1. TaVMoO₈ (space group Cm): PET-OMat-S (machine-learned potential) volume 13.8 Å³/atom
2. MgZnSn₂O₆ (space group R3), (0001) biaxial strain, ε = -1.2%: rigid-ion Morse (force field) volume 11.2 Å³/atom
3. LiInSeTe (space group I2₁2₁2₁), (001) biaxial strain, ε = -0.75%: DFT (PBE) volume 30.1 Å³/atom
4. AlW₃ (space group Fm3̄m): DFT (PBEsol) volume 15.4 Å³/atom
5. K2NiF4-type Ba₂ZrO₄: CHGNet 0.3.0 (machine-learned potential) volume 17.6 Å³/atom; vs observed: volume = 17.16 Å³/atom (diffraction)
6. Hf₂Ti₂VN₅ (space group R3̄m), under uniaxial strain of -4.5% in the [112̄0] direction: PET-OMAD-S (machine-learned potential) volume 9.8 Å³/atom
7. CrFeNi₂ (space group Pmmm), (001) biaxial strain, ε = -0.8%: DFT (PBE) volume 11.2 Å³/atom
8. ZrP (space group Fm3̄m), pressure: 5 GPa: LAK volume 18.3 Å³/atom; vs observed: ZrP (Fm-3m) at ambient pressure: volume = 18.30 Å³/atom (diffraction)
9. Ag₃Sb (space group Pmm2), under uniaxial strain of -1% in the [001] direction: DFT (PBEsol) volume 18.8 Å³/atom; vs observed: unstrained Ag3Sb (Pmm2): volume = 18.69 Å³/atom (diffraction)
10. Co₃NiSi₈ (space group C2/m), under uniaxial strain of +0.5% in the [010] direction: PET-OMAD-S (machine-learned potential) volume 12.6 Å³/atom
11. rhombohedral Sb: r2SCAN meta-GGA volume 31.5 Å³/atom; vs observed: volume = 29.96 Å³/atom (4 K, diffraction)
12. WMo₃S₈ (space group Imm2), (010) biaxial strain, ε = -1.5%: optB88-vdW volume 18.2 Å³/atom